First-principles data

formula, symmetry, case, theory, remark, result, observed
TaW2MoSe8, Pmm2, -, PBE+D3(BJ), -, volume 20.1 Å³ per atom, -
InAl2N3, "Cm, monoclinic", -1.2% equibiaxial strain in (010), MACE-MPA-0 (machine-learned potential), -, "energy relative to the unstrained cell 3.896 meV/atom; mean in-plane stress, positive in tension -4.173 GPa", -
WRe, "Cmmm, orthorhombic", +2% equibiaxial strain in (100), DFT (PBEsol), -, volume 15.4 Å³ per atom, -
lithium-intercalated graphite (LiC6), -, -, DFT (PBEsol), -, density of states within about 0.2 eV of the Fermi level 0.159 states/eV per atom, -
TaRuS4, P21/c, -, r2SCAN meta-GGA, -, calculated band gap 0.00 eV, -
HgMgSeTe, "R3m, rhombohedral", -, LAK, -, electron effective mass 0.08 electron masses, -
L10 NiFe, "P4/mmm, tetragonal", sheared by +5.4% between the [110] and [001] axes, CHGNet 0.3.0 (machine-learned potential), -, energy relative to the unstrained cell 6.084 meV/atom; shear stress 3.388 GPa, -
BaSrHf2S6, "P-6m2, hexagonal", -, LAK, doubtful: it includes the strain energy of another functional's geometry, formation energy -2.00 eV per atom, -
MnS2, "Pa-3, cubic", -, DFT (PBEsol), -, volume 13.4 Å³ per atom, -
VS2, -, "2D sheet, cell parameters taken from TaS2", DFT (PBEsol), -, work function 6.05 eV, -
InB7N7P, "Imm2, orthorhombic", -, PBE+D3(BJ), -, density 3.044 g/cm³; mean distance to the nearest neighbour 1.575 Å; lattice constant a 2.661 Å; lattice constant b 27.05 Å; lattice constant c 4.843 Å; mean distance from the In site to its first shell of neighbours 1.980 Å, -
antifluorite Li2Te, Fm-3m, -, MACE-MPA-0 (machine-learned potential), -, volume 23.0 Å³ per atom, volume 22.93 Å³/atom (diffraction)
Ba2ZrSnO6, "Fm-3m, cubic", sheared by +3.6% between the [001] and [110] axes, r2SCAN meta-GGA, doubtful, hole mass (harmonic mean over directions) 1.252 m_e, -
PrNi2Sb2, "I4/mmm, tetragonal", -, r2SCAN+rVV10, not the ground state, density of states within about 0.2 eV of the Fermi level 1.348 states/eV per atom; spin polarisation near the Fermi level 67.99 %; largest spin moment on one atom 2.363 μB, -
Zr3Mn3Sn2, "P-6m2, hexagonal", cell parameters taken from Ti3Mn3Sn2, DFT (PBE), -, magnetic moment 0.80 μB per atom, -
Ti3MoN2, "Imm2, orthorhombic", under uniaxial strain of +1.5% in the [001] direction, revTPSS, -, density of states within about 0.2 eV of the Fermi level 0.709 states/eV per atom, -